Simulation summary

HSE06+BSE gives HfSn2O6 (Cm) a n(589 nm) with excitonic effects of 2.013.
HSE06+BSE predicts that Zn4AsPN6 (Cm) (-1% biaxial strain in the (010) plane) has a n(589 nm) with excitonic effects of 2.372.
HSE06+BSE predicts that GaAlN2 (R-3m) (at 6 GPa) has a n(589 nm) with excitonic effects of 2.414.
HSE06+BSE predicts that RbKBr2 (Fm-3m) (on the lattice of RbKCl2) has a n(589 nm) with excitonic effects of 1.915.
HSE06+BSE gives YAl2N3 (Cmc21) (on the lattice of InAl2N3) a n(589 nm) with excitonic effects of 2.344.
G0W0+BSE gives ZnHfO3 (R3c) a n(589 nm) with excitonic effects of 2.102.
HSE06+BSE gives K3ClBr2 (P-3m1) (at 1 GPa) a n(589 nm) with excitonic effects of 1.786.
HSE06+BSE gives aluminum nitride (AlN) (+1% uniaxial strain along [0001], other dimensions held) a n(589 nm) with excitonic effects of 2.215. Measurements on unstrained AlN (wurtzite, P63mc) find a refractive index of 2.2 (300 K).
G0W0+BSE predicts that Na2SrSiO4 (I-42m) has a n(589 nm) with excitonic effects of 1.737.
HSE06+BSE gives theta-aluminum oxide (+2.4% uniaxial strain along [100]) a n(589 nm) with excitonic effects of 1.792. Experiment gives unstrained Al2O3 (phase not stated) a refractive index of 1.76 (at 500 nm, bulk).
HSE06+BSE gives magnesium gallate (MgGa2O4) (Cmcm) a n(589 nm) with excitonic effects of 1.993. In experiments on MgGa2O4 (spinel, Fd-3m), the refractive index is 1.869 (single crystal, at 800 nm, ellipsometry).
HSE06+BSE gives Y3GaO6 (Cmc21) (at 12 GPa) a n(589 nm) with excitonic effects of 2.054.
HSE06+BSE gives GaAl2N3 (Imm2) (+1.5% uniaxial strain along [001], other dimensions held) a n(589 nm) with excitonic effects of 2.330. Experiment gives GaAl2N3 (alloy, P63mc) a refractive index of 2.176 (film, in the basal plane, prism coupling at 632.8 nm).
HSE06+BSE gives zinc aluminate spinel (-0.5% biaxial strain in the (001) plane) a n(589 nm) with excitonic effects of 1.832. Experimentally, unstrained ZnAl2O4 (Fd-3m) has a refractive index of 1.805 (at 589 nm).
HSE06+BSE predicts that TlCdFBr2 (P21/m) (-1% biaxial strain in the (001) plane) has a n(589 nm) with excitonic effects of 2.266.
HSE06+BSE predicts that AlBN2 (R3m) (at 3 GPa) has a n(589 nm) with excitonic effects of 2.260.